First-principles data

AgInTe2 (space group Pma2, no. 28) / r²SCAN+rVV10 / volume per atom 33.6 Å³ per atom [experimental value: AgInTe2 (I-42d): volume 33.02 Å³/atom (diffraction)]
ZrVP (space group Pnma, no. 62) / r2SCAN / volume per atom 15.3 Å³ per atom [experimental value: volume 15.39 Å³/atom (diffraction)]
GaAlS5 (space group P21) / a learned potential, on a structure that the potential relaxed and DFT didn't / equilibrium volume V0 from ML force field relaxation only (no DFT relaxation) 23.55 Å³ per atom / MLIP formation energy (MLIP-relaxed structure, no DFT relaxation) -0.722 eV per atom / energy relative to competing phases from a machine-learning potential, on a geometry optimized with the potential but not with DFT 63 meV per atom
Pt3BrCl5 (space group P1) / r²SCAN+rVV10 / lowest zone-centre optical mode frequency 49 cm-1 / highest zone-centre vibrational wavenumber excluding the longitudinal-optical (LO) shift 358 cm-1